crystal  symmetry  case  theory  remark  result  measured
In₃Se₂S  P3m1, trigonal  -  MACE-MPA-0+D3(BJ) (machine-learned potential)  without LO-TO splitting  highest phonon wavenumber at q = 0 (without LO–TO splitting) 266 cm-1  -
WV2MoSe8  Cm  -2.4% biaxial strain in the (100) plane  r²SCAN+D3(BJ)  -  atomic volume 19.4 A^3/atom  -
MgBeGe₂As₄  I-42m, tetragonal  -  PET-MAD-S 1.6 (machine-learned potential)  -  atomic volume 22.3 A^3/atom  -
Pt₄TiTe₁₀  C2/m, monoclinic  at 3 GPa  rev-vdW-DF2  -  atomic volume 24.5 A^3/atom  -
C₁₀H₁₈  P2₁/c, monoclinic  at 0.5 GPa  SCC-DFTB+LJ (tight binding)  doubtful  reciprocal of the direction-averaged inverse hole effective mass 5.351 m_0  -
NbK₂FrO₄  I-42m, tetragonal  +4.5% shear strain between [110] and [001]  DFT (PBEsol)  -  conduction-band effective mass 0.51 m_0  -
AlGa₂N₃  P3m1, trigonal  -  DFT (PBEsol)  -  calculated direct band gap 2.396 eV  AlGa2N3 (alloy, P63mc): band gap 4.09 eV (film, photoluminescence peak)
AlIn₄P₄As  R3m, rhombohedral  -2% biaxial strain in the (11-20) plane  DFT (PBEsol)  -  reciprocal of the direction-averaged inverse hole effective mass 0.154 m_0; energy difference ΔE with respect to the unstrained lattice 8.301 meV per atom; mean in-plane normal stress in the tension-positive convention -2.675 GPa  -
SiH₄ (silicon tetrahydride)  I-43m, cubic  -  optPBE-vdW  doubtful  reciprocal of the direction-averaged inverse hole effective mass 1.469 m_0  -
TaRhAl5  P4/mmm  -  rSCAN  -  calculated energy gap 0.00 eV  -
MnFe3PdNi  Pm  -  DFT (PBEsol)  -  DOS near E_F (about ±0.2 eV) 1.258 states/eV per atom; degree of spin polarisation around E_F 11.42 %; max. atomic spin moment m_s 2.484 Bohr magnetons  -
AlBaBr₆  Fm-3m, cubic  -  MACE-MPA-0 (machine-learned potential)  -  bulk modulus B_0 17 GPa  -
AlGa₂B₂As₅  P1, triclinic  -  MS1  -  conduction-band effective mass 0.33 m_0  -
NbAs (niobium monoarsenide)  I4₁md, tetragonal  +1.12% shear strain between [001] and [110]  DFT (PBEsol)  -  energy difference ΔE with respect to the unstrained lattice 0.358 meV per atom; τ 0.775 GPa  -
K2Li4SbAs  Pmm2  +1.5% biaxial strain in the (001) plane  DFT (PBEsol)  -  atomic volume 25.4 A^3/atom  -
VZr₅C₆  C2/m, monoclinic  -  OFR2  -  reflectance R at λ = 589 nm 47.20 %; index of refraction n for 589 nm light 3.873; Im(ñ) at 589 nm 2.365; index of refraction n for 193 nm light 1.856; Im(ñ) at 193 nm 2.111  -
Pb₂ZnBa  I4/mmm, tetragonal  +1.5% uniaxial strain along [110], other dimensions held  r2SCAN meta-GGA  -  average nearest-neighbor distance ⟨d_NN⟩ 3.317 Å; shortest bond length from Ba to its first coordination sphere 3.291 Å; longest Ba–X distance (X = first-shell neighbor) 3.824 Å  -
Zn₂AgMgTe₄  Ama2, orthorhombic  -  r2SCAN meta-GGA  -  atomic volume 30.5 A^3/atom  -
Sc₂Te₃ (scandium sesquitelluride)  Fmm2, orthorhombic  -  r²SCAN+D3(BJ)  -  ρ 5.165 g/cm^3; average nearest-neighbor distance ⟨d_NN⟩ 2.868 Å; lattice constant a 4.139 Å; unit-cell parameter b 20.56 Å; cell length c 7.144 Å; average Sc-site bond length (6 nearest neighbors) 2.937 Å  Sc2Te3 (phase not stated): density 5.29 g/cm³
CuY  Cmcm, orthorhombic  -  optB88-vdW  -  heat of formation -0.33 eV atom⁻¹  CuY (Pm-3m): formation enthalpy -39 kJ/mol
Ta4CrW3N4  I4mm  -1.5% biaxial strain in the (001) plane  PBEsol+DMFT  -  largest long-lived d-shell local moment in the paramagnetic state 0.125 Bohr magnetons; largest unscreened (instantaneous) d-shell local moment 1.842 Bohr magnetons; m*/m_band 1.061  -
ZnCa  Cmcm, orthorhombic  +3.6% shear strain between [100] and [010]  WC  doubtful  ⟨v_F⟩ 4.532 10⁵ m/s  -
double perovskite strontium aluminum niobate  -  +3.6% uniaxial strain along [111], other dimensions held  GLLB-SC  -  calculated direct band gap 5.398 eV  -
Sn₃Sc₅  P6₃/mcm, hexagonal  -  r2SCAN meta-GGA  -  ρ 5.136 g/cm^3; average nearest-neighbor distance ⟨d_NN⟩ 2.925 Å; lattice constant a 8.432 Å; cell length c 6.100 Å; average Sn-site bond length (11 nearest neighbors) 3.151 Å  a = 8.35, c = 6.055 Å (diffraction)